Calculated properties

compound & space group & system & theory & remark & result & measured \\
\hline
Ge3Si2C3 & Fmm2 & neutral Ge-on-Si antisite, 64-atom cell, from the pure elements & optB86b-vdW & doubtful: it includes the strain energy of another functional's geometry & ΔE$_f$ 0.98 eV & - \\
B4 Ti3 (010) & No. 71 & 8.1 Å thick & r2SCAN & - & surface energy σ 3.81 J m-2 & - \\
BaCa3Pd8 & P3m1 & neutral Pd vacancy (site 1 of 4), 36-atom cell, from the pure elements & r2SCAN & - & ΔE$_f$ 1.50 eV & - \\
Br5 Ce2 & No. 11 & - & MS1 & doubtful: differences from other cells or methods may come from unequal k-meshes, smearings or other settings & degree of spin polarisation around E$_F$ 99.65 % & - \\
In1 Ti3 & No. 225 & neutral Ti antisite on the In site ($\mathrm{Ti_{In}}$), 32-atom simulation cell & PBEsol & doubtful & net magnetic moment of the simulation cell (spin only) 13.56 Bohr magnetons & - \\
Mo2VO6 & P42/mnm & (001) surface, 16.6 Å film & r2SCAN & doubtful: the cell's symmetry or starting geometry may have kept it from a lower structure & electronic density of states near the Fermi level (within about 0.2 eV) 0.278 states/eV per atom; degree of spin polarisation around E$_F$ 25.57 %; maximum atom-resolved spin moment 1.282 Bohr magnetons & - \\
Co5 Mo1 (10$\bar{1}$0) & No. 189 & 3.8 Å thick & vdW-DF2 & - & work function φ 4.95 eV & - \\
Bi1 In2 P1 (110) & No. 122 & 4.5 Å thick & r2SCAN+SOC & - & surface energy σ 0.37 J m-2 & - \\
elemental chromium & No. 229 & substitutional Mn dopant ($\mathrm{Mn_{Cr}}$), sublattice concentration 1/32 & r2SCAN & doubtful: the cells may be in different spin or electronic states, so their differences needn't come from the stated change & electronic density of states near the Fermi level (within about 0.4 eV) 0.280 states/eV per atom & - \\
Bi1 Cu1 O3 & - & (001)-cut slab, thickness ≈ 13 Å, indices referred to the ordered cell & HSEsol+SOC & - & electron affinity 4.62 eV & - \\
RbNaHgF6 & P312 & (11-20) surface, 8.8 Å film & HSEsol & doubtful: it includes the strain energy of another functional's geometry & surface energy σ 0.03 J m-2 & - \\
Au2 Br1 Cs3 (110) & No. 123 & 5.9 Å thick & r2SCAN & - & surface energy σ 0.17 J m-2 & - \\
Cd1 Ge1 K2 Se4 & No. 121 & - & SCAN & doubtful: it includes the strain energy of another functional's geometry & formation energy from the elements -0.93 eV atom⁻¹ & - \\
Ag1 Al1 Cd2 S4 & No. 40 & - & PBEsol & - & m$_e$* 0.16 m₀ & - \\
ordered Ba$_{0.5}$Sr$_{0.5}$Al$_2$O$_4$ & No. 44 & neutral O vacancy defect ($\mathrm{Vac_{O}}$) (site 1 of 3), relative to the pure elements, supercell of 28 atoms & SevenNet-0+D3(BJ) (machine-learned potential) & - & ΔE$_f$ 6.88 eV & - \\
Ga4 Pt3 Y1 & No. 123 & neutral Pt vacancy defect ($\mathrm{Vac_{Pt}}$) (8-fold site), relative to the pure elements, supercell of 32 atoms & PBEsol & - & ΔE$_f$ 2.05 eV & - \\
Heusler TiCu$_2$Al & - & - & r2SCAN & - & lattice parameter a 5.980 angstrom & a = 6.024 Å \\
A15 Ti$_3$Pd & - & Pt dopant on a Pd site ($\mathrm{Pt_{Pd}}$), sublattice concentration 1/8 & r2SCAN & - & substitution energy -1.39 eV & - \\
Be2 Hg5 Te7 & No. 8 & neutral Hg vacancy defect ($\mathrm{Vac_{Hg}}$) (site 4 of 5), relative to the pure elements, supercell of 42 atoms & PBEsol & - & ΔE$_f$ 0.92 eV & - \\
Co3Al & P-6m2 & (11-20) surface, 5.1 Å film & PBEsol+DMFT & - & largest long-lived d-shell local moment in the paramagnetic state 1.431 Bohr magnetons; largest instantaneous d-shell moment m$_{inst}$ 1.808 Bohr magnetons; quasiparticle mass enhancement factor m*/m$_b$ 2.874 & - \\
Bi1 Sc1 Se4 Tl2 & No. 10 & neutral Tl antisite on the Bi site ($\mathrm{Tl_{Bi}}$), 32-atom simulation cell & r2SCAN & - & mean radial displacement of the defect's first coordination shell (positive outward) -0.043 angstrom; greatest distance moved by any host atom 0.056 angstrom & - \\
Ba1 In3 Sr2 & - & (101)-cut slab, roughly 8 Å in thickness, a {310} face of the cubic parent, outermost indium substituted with gallium & HSE06 & - & electronic density of states near the Fermi level (within about 0.2 eV) 0.516 states/eV per atom & - \\
MgCu2In & Fm-3m & (110) surface, 11.1 Å film & HSE06 & - & work function φ 4.18 eV & - \\
ordered Co$_2$FeSi$_{0.75}$Ge$_{0.25}$ & No. 123 & - & r2SCAN & doubtful & degree of spin polarisation around E$_F$ -25.17 % & - \\
In5 Pt1 Y3 & No. 189 & - & PBEsol & - & lowest zone-center optical phonon frequency (negative if imaginary) 71.87 cm⁻¹ & - \\
ordered In$_{0.5}$Al$_{0.5}$As$_{0.5}$Sb$_{0.5}$ (110) & No. 31 & 7.5 Å thick & PBEsol & - & surface energy σ 0.49 J m-2 & - \\
ordered PdGe$_{0.25}$Si$_{0.75}$ & No. 6 & Ni dopant on a Si site ($\mathrm{Ni_{Si}}$) (site 3 of 3), sublattice concentration 1/12 & HSE06 & doubtful: the average over energy may be far from the value at the Fermi level itself, and can even change the other way & electronic density of states near the Fermi level (within about 0.4 eV) 0.203 states/eV per atom & - \\
Zr3NbAl2C2 & P3m1 & (11-20) surface, 8.1 Å film & EV93 & - & electronic density of states near the Fermi level (within about 0.2 eV) 0.623 states/eV per atom & - \\
Al1 As4 B1 Ga4 Sb2 & No. 8 & - & r2SCAN & - & m$_e$* 0.07 m₀ & - \\
Ag3 Pd5 & No. 65 & - & rVV10 & - & calculated band gap 0.00 eV & - \\
AgCdInSe3 & Cm & - & PBEsol & - & formation energy from the elements -0.42 eV atom⁻¹ & - \\
C6 Mn23 & No. 225 & Re dopant on a Mn site ($\mathrm{Re_{Mn}}$) (12-fold site), sublattice concentration 1/23 & PBEsol & doubtful & substitution energy 1.33 eV & - \\